First-principles data

We ran r²SCAN+rVV10 on trigonal NbWSSe3 [P3m1, trigonal] and found that its average DOS within approximately ±0.2 eV of the Fermi level is 0.429 states/eV per atom. When orthorhombic As3N5 [Imm2, orthorhombic] is calculated with r2SCAN, the mean atomic volume is 11 A^3/atom. When WVS2Se2 [P3m1] is calculated with optB88-vdW, the magnetic moment is 0.1 μ_B/atom. We ran SevenNet-l3i5+D3(BJ) (machine-learned potential) on orthorhombic PbSrHf2O6 [Pmm2, orthorhombic] and found that its mean atomic volume is 14 A^3/atom. We ran PBE+rVV10L on WC-type niobium nitride and found that its formation energy is -1.3 eV per atom. As measured, NbN (phase not stated) has a formation enthalpy of -56.2 kcal/mol, or -1.22 eV/atom (298 K). When MnBr2 [C2/m] (+1.6% biaxial strain in the (001) plane) is calculated with rVV10, the max. atomic spin moment ms is 4.397 μ_B, the E_strained − E_unstrained is 2.763 meV per atom and the mean in-plane stress σ∥ (positive = tensile) is 1.007 GPa. When unstrained MnBr2 (trigonal, P-3m1) is measured, the ordered moment is 5 μB (for Mn, 1.35 K). We ran SevenNet-l3i5 (machine-learned potential) on cubic NbMnCoGa [F-43m, cubic] and found that its longitudinal wave speed cL in a polycrystal is 4.321 km/s, its aggregate shear-wave velocity VS is 1.436 km/s and its Debye temperature derived from elastic moduli is 204.5 K. We ran PBEsol on tetragonal Y2AgGa [P4/mmm, tetragonal] (under an applied pressure of 3 GPa) (remark: without LO-TO splitting) and found that its top zone-centre optical mode is 168 1/cm. When tetragonal SrCu2S2 [I4/mmm, tetragonal] is calculated with PET-OMat-S (machine-learned potential), the formation energy is -0.9 eV per atom. When monoclinic ordered PtSi0.75Ge0.25 [Pm, monoclinic] ((001)-plane biaxial strain: -1.5%) is calculated with r2SCAN, the average DOS within approximately ±0.2 eV of the Fermi level is 0.220 states/eV per atom, the E_strained − E_unstrained is 6.192 meV per atom and the mean in-plane stress σ∥ (positive = tensile) is -4.316 GPa. When cubic gallium antimonide is calculated with PET-OMat-S (machine-learned potential), the mean atomic volume is 30 A^3/atom. When monoclinic Ga2AlBAs4 [Pm, monoclinic] is calculated with PBEsol, the mean atomic volume is 20 A^3/atom. When wurtzite aluminum antimonide is calculated with PBE+D3(BJ), the mean atomic volume is 29 A^3/atom. In experiments on AlSb (F-43m), the volume is 28.86 Å³/atom (diffraction). We ran PBEsol on CuAu-I-type GaAs0.5Sb0.5 and found that its mean atomic volume is 26 A^3/atom. We ran PBEsol on orthorhombic BaPbSn2O6 [Pmm2, orthorhombic] and found that its lattice parameter a is 4.121 Å, its lattice parameter b is 8.219 Å, its c lattice constant is 4.122 Å, its ρ is 8.063 g/cm^3 and its average distance from each atom to its closest neighbor is 2.181 Å. We ran PBE on CaZnAsI [R3m] and found that its ρ is 4.053 g/cm^3, its average distance from each atom to its closest neighbor is 2.789 Å, its lattice parameter a is 4.222 Å, its c lattice constant is 24.47 Å and its mean As-site bond distance (CN = 6) is 2.792 Å.